Simulation summary

| crystal | space group | system | theory | remark | cell volume per atom [Å^3/atom] | observed |
|---|---|---|---|---|---|---|
| Cu2ZnSiSe2Te2 | Fmm2 | uniaxial [001] strain of +2% | LDA+U | - | 22.7 | - |
| antiperovskite Mg3NAs | Pm-3m | at 2.5 GPa | MS-B86bl | - | 14.8 | - |
| rhodium arsenide (Rh3As2) | P-4m2 | - | PET-MAD-S 1.6 (machine-learned potential) | - | 15.5 | - |
| copper platinum fluoride (CuPtF6) | R-3 | - | DFT (r2SCAN) | - | 12.1 | CuPtF6 (P-1): volume 12.28 Å³/atom (diffraction) |
| indium gallium phosphide (In3GaP4) | P-43m | - | PET-OMAD-S (machine-learned potential) | - | 24.0 | - |
| YPt3P | P4mm | -3% biaxial strain in the (001) plane | optB86b-vdW | - | 16.8 | - |
| MoP2 | C2/m | -1.5% biaxial strain in the (001) plane | hybrid DFT (HSE06) | - | 14.0 | - |
| CaRhNiSn2 intermetallic | I-4m2 | - | hybrid DFT (HSE06) | - | 21.1 | - |
| Ca2Cu2SiGe | P-6m2 | - | DFT (PBEsol) | - | 19.7 | - |
| chalcostibite copper antimony disulfide | Pnma | - | r²SCAN+rVV10 | - | 20.5 | volume 20.70 Å³/atom (diffraction) |
| HfTiSe2Te2 | P3m1 | - | r²SCAN+rVV10 | - | 26.5 | - |
| MgZrRu4 intermetallic | F-43m | +2% (001) biaxial strain | hybrid DFT (HSE06) | - | 15.9 | - |
| nickel aluminum germanide (Ni4Al3Ge) | Im-3m | - | DFT (PBEsol) | - | 11.8 | - |
| WC-type tantalum nitride | - | - | PET-MAD-S 1.6 (machine-learned potential) | - | 10.7 | volume 10.78 Å³/atom (diffraction) |
| YCuAl2 intermetallic | Cmcm | - | SevenNet-l3i5 (machine-learned potential) | doubtful: it relaxed to a cell whose proportions differ from the given one's by over 8% | 18.4 | - |
| LaCu2Ga3 | P6/mmm | +0.8% biaxial strain in the (10-10) plane | hybrid DFT (HSE06) | - | 17.8 | - |
| magnesium cadmium sulfide (MgCdS2) | P-4m2 | - | AM05 | - | 24.3 | - |
| In2NP | P3m1 | -0.75% (0001) biaxial strain | DFT (LDA) | - | 19.5 | - |
| iron cobalt germanide (Fe2CoGe) | P4/mmm | -1% (100) biaxial strain | HISS | - | 12.9 | - |
| TaVIr6Al4 | I4/mmm | - | DFT (r2SCAN) | - | 13.9 | - |
| magnesium lead tin sulfide (MgPb3SnS5) | R3m | uniaxial [0001] strain of -3.6% | DFT (r2SCAN) | - | 24.1 | - |
| Mo3N2 | R-3c | - | r²SCAN+D3(BJ) | - | 11.2 | - |
| Sc6Bi3TeSe2 | C2/m | - | r²SCAN+D3(BJ)-ATM+SOC | - | 24.0 | - |
| potassium calcium chloride (K2CaCl4) | C2/m | - | DFT (r2SCAN) | - | 28.8 | - |